| Compound | Space group | Case | measured | Theory | Remark | Result |
|---|---|---|---|---|---|---|
| TaW2 | P21/m | - | - | GGA-PBEsol | - | elastic Debye temperature 348.7 K |
| sodium manganese silicate | Pc | neutral manganese self-interstitial, 32-atom host supercell | - | GGA-PBEsol | - | net spin moment of the cell 23.07 μB; largest spin moment on one atom 4.000 μB |
| TiNb4Mo5 (110) | P4/mmm | 4.5 Å thin film | - | HSEsol | doubtful: it includes the strain energy of another functional's geometry | surface energy 3.0 J/m2 |
| CaYPt2 | P4/mmm | (110) surface, 4.9 Å film | - | PET-OMat-S (machine-learned potential) | - | surface energy 0.8 J/m2 |
| Ir5Pd | P4/mmm | - | - | r²SCAN | - | lattice constant a 2.728 Å; lattice constant c 11.61 Å; density 20.52 g/cm³; mean distance to the nearest neighbour 2.699 Å; mean distance from Pd to its 12 nearest neighbours 2.760 Å |
| ThBrCl | P21/m | nanosheet, number of layers: 1 | - | r2SCAN+D3(BJ) | - | theoretical band gap 0.0 eV |
| V5Ir4Pt (110) | P4/mmm | 7.7 Å thin film | - | vdW-DF3-opt1 | doubtful: it includes the strain energy of another functional's geometry | surface energy 3.3 J/m2 |
| SrTlO2Br (001) | P21/m | 16.4 Å thin film | - | WC | - | ionization potential 4.9 eV |
| Cd4SnS3Te2 | Cm | neutral cadmium vacancy (site 4 of 4), 30-atom host supercell | - | LDA | - | density of states within about 0.4 eV of the Fermi level 0.247 states/eV per atom |
| Cd3Zn5Se8 | Pmm2 | neutral H interstitial, 32-atom cell | - | HSE | - | theoretical gap between filled and empty levels 0.000 eV |
| CaNi2O5 | Pmmn | - | - | HISS | - | density of states within about 0.4 eV of the Fermi level 0.000 states/eV per atom; largest spin moment on one atom 0.851 μB |
| double perovskite MgLa2ZrO6 | - | strontium dopant on a lanthanum site, 1 of 8 replaced | - | r²SCAN | - | theoretical widest gap near the Fermi level 4.856 eV; theoretical gap between filled and empty levels 0.000 eV |
| Zn2PN3 | Cmc21 | Ni substituting for P, 12.5% Ni | undoped Zn2PN3 (Cmc21): band gap 3.8 eV (powder, 295 K, diffuse reflectance) | GGA-PBEsol | - | theoretical widest gap near the Fermi level 1.705 eV; theoretical gap between filled and empty levels 0.120 eV |
| Ge10SiC | Cm | neutral silicon self-interstitial, 36-atom cell, μi = μi(pure element) | - | GGA-PBEsol | - | formation energy 0.5 eV |
| AuGaSe2 | P42/m | - | - | r2SCAN+SOC | doubtful: it includes the strain energy of another functional's geometry | formation energy -0.4 eV/atom |
| Fe3Co8Pd2 | C2/m | - | - | EAM (force field) | - | shear modulus (Hill average) 49.16 GPa; Young's modulus (Hill average) 133.9 GPa; highest zone-centre vibration of the computed cell 274.3 cm⁻¹; Poisson's ratio (Hill average) 0.362; longitudinal speed of sound in a polycrystal 4.989 km/s; transverse speed of sound in a polycrystal 2.322 km/s |
| In2Sn7 (10-11) | P-31m | 8.5 Å thin film | - | GGA-PBEsol | - | work function 4.0 eV |
| CaPb4Te5 | I4/m | - | - | HSE | - | volume 34 Å³/atom |
| La2Ag4ZnAl3 | C222 | neutral lanthanum antisite on the aluminum site (5-fold site), 30-atom host supercell | - | vdW-DF2 | - | density of states within about 0.4 eV of the Fermi level 0.638 states/eV per atom |
| Ti2Au | I4/mmm | - | - | EAM (force field) | doubtful: it relaxed to a cell whose proportions differ from the given one's by over 8%; without LO-TO splitting | highest zone-center phonon 232 cm-1 |
| Co4ZnGa3 | R-3m | (10-10) surface, 4.6 Å film | - | GGA-PBEsol | - | magnetic moment 0.3 μB/atom |
| IrRhAl4 | - | (010) film, about 7 Å thick (on the ordered crystal's own axes), with Pt for the outermost Al | - | HISS | - | work function 5.3 eV |
| Sr4Mg3Al (110) | P4/mmm | 11.4 Å thin film | - | GGA-PBEsol | doubtful | density of states within about 0.2 eV of the Fermi level 1.078 states/eV per atom |
| TaNb3O8 | Immm | (001) surface, 3.5 Å film | - | GGA-PBEsol | - | work function 5.5 eV |
| Ta4Mn | I4/m | - | - | PET-OMat-S (machine-learned potential) | - | formation energy -0.1 eV/atom |
| NiV2Se4 | C2/m | - | a = 12.939, b = 3.437, c = 6.142 Å (diffraction, on the paper's own axes) | r²SCAN | - | lattice constant a 12.92 Å; lattice constant b 3.393 Å; lattice constant c 6.171 Å; density 6.575 g/cm³; mean distance to the nearest neighbour 2.441 Å; β of the conventional cell 117.2 ° |
| Na2Li2NpO5 (010) | Cm | 9.0 Å thin film | - | GGA-PBEsol | - | surface energy 0.5 J/m2 |
| YCuF6 | R-3 | neutral yttrium antisite on the copper site, 32-atom cell, μi = μi(pure element) | - | r²SCAN | - | formation energy -10.0 eV |
| Sc4RuZnGa2 (10-10) | R-3m | 4.0 Å thin film | - | GGA-PBEsol | - | density of states within about 0.2 eV of the Fermi level 0.988 states/eV per atom |
| Ca4GaP | P4/mmm | - | - | HSE | - | bulk modulus 35 GPa |
| RbNaMg2P2 | P4mm | neutral phosphorus vacancy (site 1 of 2), 24-atom host supercell | - | r²SCAN | - | mean outward shift of the defect site's first shell of neighbours -0.035 Å; largest shift of a host atom 0.216 Å |
| LiSrP | P63/mmc | - | - | r²SCAN | - | volume 22 Å³/atom |